Computed values

Ba2HOI [Cmme]; r2SCAN+rVV10; volume: 28.0 Å³/atom
Hf2NbIn [P4/mmm]; r2SCAN; volume: 20.9 Å³/atom
Ti3MoC4 [R-3m]; r2SCAN; volume: 10.2 Å³/atom
orthorhombic SiS2 [Ibam]; rev-vdW-DF2; volume: 24.2 Å³/atom; vs experimental value: volume 24.96 Å³/atom (diffraction)
Ba6Ni5O15 [R32]; r2SCAN+U; volume: 13.9 Å³/atom
InAl2N3 [Cmc2_1]; r2SCAN; volume: 11.9 Å³/atom
Sc11Ru4 [Fm-3m]; r2SCAN; volume: 19.8 Å³/atom
CuV5O12 [C2]; HSE06; volume: 13.5 Å³/atom
AlSbO3 [R-3]; r2SCAN; volume: 14.8 Å³/atom
SrCo4O8 [C2/m]; r2SCAN+U; volume: 12.3 Å³/atom
M-ErTaO4; r2SCAN; volume: 12.0 Å³/atom; vs experimental value: ErTaO4 (P2/c): volume 12.17 Å³/atom (diffraction)
BiInTe2 [R-3m]; r2SCAN+rVV10; volume: 32.8 Å³/atom
Ba4BiInO8 [Cmmm]; r2SCAN; volume: 17.3 Å³/atom
Ag2HgSiTe4 [I-4]; r2SCAN; volume: 31.7 Å³/atom
InGa7As8 [F-43m]; r2SCAN; volume: 23.4 Å³/atom
SrLaIn [Pnma], without spin polarization; r2SCAN; volume: 35.0 Å³/atom
HgAsP [R3m]; r2SCAN+rVV10; volume: 24.8 Å³/atom
Pb2HfZrO6 [Cm]; r2SCAN; volume: 14.5 Å³/atom
B1 MgSe, without spin polarization; r2SCAN+rVV10; volume: 20.3 Å³/atom
LaMoO3 [Pnma]; HSE06; volume: 13.1 Å³/atom
FeScW2O8 [P-1]; r2SCAN+U; volume: 11.4 Å³/atom
CdZn2O3 [Cc]; HSE06; volume: 13.2 Å³/atom
Ru3Al2Ge4 [Cmcm]; r2SCAN; volume: 15.1 Å³/atom
Ti2ZnN [Cmcm]; r2SCAN; volume: 12.7 Å³/atom